C5H5N9 (P-1): calculated and measured properties

Volume. Calculations give 9.84 Å³/atom with r2SCAN+rVV10. Experiment gives 10.63 Å³/atom (293 K, diffraction).